CaIrO3-type magnesium metagermanate, -1% (010) biaxial strain by rMS-RPBEl => volume per atom 9 Å^3/atom [experiment: unstrained MgGeO3 (C2/c): volume 10.88 Å³/atom (293 K, diffraction)]
Zn2AlBiO6 (space group R3) by PET-OMat-S (machine-learned potential) => volume per atom 11 Å^3/atom
CoIn$_{5}$Lu (space group No. 123) by DFT (r2SCAN) => volume per atom 21 Å^3/atom
ordered Mg$_{0.25}$Zn$_{0.75}$SnAs$_{2}$ (space group No. 1) by PET-OMat-S (machine-learned potential) => volume per atom 27 Å^3/atom
Cu2SiS3 (space group Cmc21), +2.25% biaxial strain in the (010) plane by DFT (PBEsol) => volume per atom 18 Å^3/atom
BCo$_{3}$Zr (space group No. 221) by BEEF-vdW => volume per atom 12 Å^3/atom
cesium metaniobate (space group No. 99) by hybrid DFT (HSE06) => volume per atom 18 Å^3/atom [experiment: CsNbO3 (P21/c): volume 18.67 Å³/atom (diffraction)]
Ti2RuZn (space group P4/mmm), -2% uniaxial strain along [001] by hybrid DFT (HSE06) => volume per atom 15 Å^3/atom
AsBaPt$_{2}$ (space group No. 122), uniaxial strain ∥ [110]: -3% by DFT (LDA) => volume per atom 26 Å^3/atom
CuGa$_{2}$Hf (space group No. 123) by hybrid DFT (HSE06) => volume per atom 16 Å^3/atom
LiSe$_{2}$ (space group No. 14) by PET-MAD-S 1.6 (machine-learned potential) => volume per atom 24 Å^3/atom
cadmium carbodiimide (space group No. 166) by PET-OMat-S (machine-learned potential) => volume per atom 14 Å^3/atom [experiment: volume 13.10 Å³/atom (diffraction)]
Y3HfZn4 (space group P4/mmm) by DFT (r2SCAN) => volume per atom 21 Å^3/atom
Fe$_{2}$NNiZn (space group No. 123) by DFT (r2SCAN) => volume per atom 11 Å^3/atom
AlCuNi$_{2}$ (space group No. 123) by MACE-MPA-0 (machine-learned potential) => volume per atom 12 Å^3/atom
AlAs (space group P42/mnm) by PET-MAD-S 1.6 (machine-learned potential) => volume per atom 24 Å^3/atom [experiment: AlAs (F-43m): volume 22.67 Å³/atom (diffraction)]
AsCu$_{2}$LiS$_{4}$ (space group No. 121) by DFT (r2SCAN) => volume per atom 19 Å^3/atom
AcK$_{2}$ScSe$_{4}$ (space group No. 10) by hybrid DFT (HSE06) => volume per atom 31 Å^3/atom
Al$_{2}$Ga$_{3}$N$_{6}$Tl (space group No. 156) by hybrid DFT (HSE06) => volume per atom 12 Å^3/atom
CIn$_{2}$O (space group No. 115) by DFT (PBEsol) => volume per atom 16 Å^3/atom
Mo$_{5}$Nb (space group No. 65) by PET-OMAD-S (machine-learned potential) => volume per atom 16 Å^3/atom
ordered Sc$_{0.4}$In$_{0.4}$Ga$_{0.2}$N (space group No. 160) by DFT (PBEsol) => volume per atom 11 Å^3/atom
MgLa2Y (space group I-4m2) by DFT (r2SCAN) => volume per atom 33 Å^3/atom
MoPt$_{3}$ (space group No. 59), +0.8% (100) biaxial strain by DFT (r2SCAN) => volume per atom 15 Å^3/atom